alpha′H-calcium orthosilicate by DFT (r2SCAN) => ∂E<sub>g</sub>/∂p 55.2 meV/GPa, theoretical derivative of the band gap with respect to ln V -6.00 eV, theoretical rate of change of the minimum vertical gap with the natural logarithm of volume -6.00 eV, modulus of hydrostatic compression 109 GPa [experiment: Ca2SiO4 (P21/c): bulk modulus = 103 GPa (powder)]
defect chalcopyrite CdAl2S4 (space group I-4) by DFT (r2SCAN) => ∂E<sub>g</sub>/∂p 109 meV/GPa, theoretical derivative of the band gap with respect to ln V -4.79 eV, theoretical rate of change of the minimum vertical gap with the natural logarithm of volume -4.35 eV, modulus of hydrostatic compression 43.9 GPa [experiment: bulk modulus = 41.2 GPa (powder, 300 K, synchrotron X-ray diffraction in a diamond anvil cell)]
strontium magnesium tetrafluoride (SrMgF<sub>4</sub>) (space group Cmc2<sub>1</sub>, orthorhombic) by DFT (r2SCAN) => ∂E<sub>g</sub>/∂p 83.1 meV/GPa, theoretical derivative of the band gap with respect to ln V -5.86 eV, theoretical rate of change of the minimum vertical gap with the natural logarithm of volume -5.07 eV, modulus of hydrostatic compression 70.5 GPa
LiAl(PO4)(OH) (space group P-1) by DFT (r2SCAN) => ∂E<sub>g</sub>/∂p 63.5 meV/GPa, theoretical derivative of the band gap with respect to ln V -7.34 eV, theoretical rate of change of the minimum vertical gap with the natural logarithm of volume -7.58 eV, modulus of hydrostatic compression 116 GPa